{"formula": "TlGaSSe", "sg": "P-3m1", "xc": "PET-MAD-S 1.6 (machine-learned potential)", "remark": "doubtful: it includes the strain energy of another functional's geometry", "ΔH_f [eV per atom]": -0.43}
{"formula": "Ir2MnF12", "sg": "I-42d", "xc": "DFT-r2SCAN", "net magnetization [μB per atom]": 0.07}
{"formula": "BaCoF4", "sg": "Cmc21", "experimental value": "volume 15.11 Å³/atom (296 K, diffraction)", "xc": "MACE-MPA-0 (machine-learned potential)", "cell volume per atom [Å3/atom]": 16.3}
{"formula": "Pt3Li3ZnSn", "sg": "Pmm2", "xc": "DFT (LDA)", "cell volume per atom [Å3/atom]": 14.4}
{"formula": "WMo2ReS8", "sg": "P3m1", "case": "+2.25% (0001) biaxial strain", "xc": "DFT-PBE", "theoretical band gap E_g [eV]": 0.00}
{"formula": "rutile FeF2", "sg": "P42/mnm", "case": "+1% uniaxial strain along [001]", "xc": "DFT-r2SCAN", "theoretical minimum vertical band gap [eV]": 1.262}
{"formula": "CdLaScO4", "sg": "I4mm", "xc": "DFT-PBEsol", "density ρ [g/cm^3]": 6.021, "average distance from each atom to its closest neighbor [Å]": 2.028, "cell parameter a [Å]": 4.088, "lattice constant c [Å]": 11.89, "average of the 5 shortest interatomic distances from the Cd site [Å]": 2.156}
{"formula": "ordered Ta0.5Nb0.5N", "sg": "P-6", "xc": "DFT-r2SCAN", "electronic density of states near the Fermi level (within about 0.4 eV) [states/eV per atom]": 0.120}
{"formula": "ScGa4Al3N8", "sg": "Pm", "xc": "mBJ", "hole effective mass (harmonic mean over directions) [m0]": 0.858}
{"formula": "InAl4BN6", "sg": "P3m1", "xc": "SevenNet-0 (machine-learned potential)", "frequency of the lowest Γ-point optical mode (negative values denote imaginary frequencies) [cm^-1]": 15.40}
{"formula": "Sc2InAl3N6", "sg": "Cm", "xc": "PET-OMat-S (machine-learned potential)", "remark": "without LO-TO splitting", "highest Γ-point phonon frequency [cm^-1]": 719}
{"formula": "Nb3WS4Se4", "case": "ultrathin sheet", "xc": "DFT (LDA)", "electronic density of states near the Fermi level (within about 0.2 eV) [states/eV per atom]": 0.621}
{"formula": "SrAl2ZrO6", "sg": "P4/mmm", "xc": "DFT-PBE", "hole effective mass (harmonic mean over directions) [m0]": 0.797}
{"formula": "MnVAsPb", "sg": "P3m1", "xc": "WC", "electronic density of states near the Fermi level (within about 0.2 eV) [states/eV per atom]": 0.751, "mean carrier speed at the Fermi energy [10⁵ m/s]": 1.784, "spin polarization near E_F [%]": -36.88, "maximum spin magnetic moment on a single atom [μB]": 2.630}
{"formula": "ordered Zr0.5Ti0.5O2", "sg": "C2/m", "case": "+0.75% (010) biaxial strain", "xc": "DFT-PBEsol", "cell volume per atom [Å3/atom]": 13.3}
{"formula": "YScN2", "sg": "P4/mmm", "case": "+1.6% uniaxial deformation along [110]", "xc": "DFT-PBE", "mean transverse normal strain [%]": -0.323}
{"formula": "Li2SrGeS4", "sg": "I-42m", "case": "+1.6% (001) biaxial strain", "experimental value": "unstrained Li2SrGeS4 (tetragonal, I-42m): a = 6.542, c = 7.751 Å, density 3.027 g/cm³ (X-ray density)", "xc": "DFT (LDA)", "cell parameter a [Å]": 6.556, "lattice constant c [Å]": 7.457, "density ρ [g/cm^3]": 3.133, "average distance from each atom to its closest neighbor [Å]": 2.380, "shortest bond length from Sr to its first coordination sphere [Å]": 3.076, "longest center-to-vertex distance in the Sr coordination polyhedron [Å]": 3.078}
{"formula": "cubic SrTiO3", "experimental value": "electron mass 1.5 mₑ (a cyclotron mass, at a low temperature, by quantum oscillations, on electron-doped single crystals)", "xc": "DFT-r2SCAN", "CBM effective mass [m0]": 0.60}
{"formula": "Si3C", "sg": "R3m", "case": "-3% uniaxial strain along [0001]", "xc": "GFN1-xTB (tight binding)", "remark": "doubtful: it relaxed to a cell whose proportions differ from the given one's by over 8%; without LO-TO splitting", "highest Γ-point phonon frequency [cm^-1]": 676}
{"formula": "wurtz-stannite Li2CdSnS4", "case": "+1.2% (001) biaxial strain", "xc": "DFT-PBEsol", "remark": "without LO-TO splitting", "highest Γ-point phonon frequency [cm^-1]": 388}
{"formula": "fluorite SiO2", "experimental value": "SiO2 (P3121): volume 12.62 Å³/atom (diffraction)", "xc": "PW91", "cell volume per atom [Å3/atom]": 8.0}
{"formula": "ZnMnTe2", "sg": "Pmmm", "xc": "SevenNet-l3i5 (machine-learned potential)", "cell volume per atom [Å3/atom]": 23.7}
{"formula": "ordered W0.5Mo0.5Se2", "case": "ultrathin sheet", "xc": "DFT-r2SCAN", "theoretical band gap E_g [eV]": 1.57}
{"formula": "Ti3C2Si MAX phase", "case": "+0.75% (11-20) biaxial strain", "xc": "DFT-PBE", "electronic density of states near the Fermi level (within about 0.4 eV) [states/eV per atom]": 0.322, "strain-induced change in total energy [meV/atom]": 1.632, "⟨σ_∥⟩ (tension positive) [GPa]": 2.946}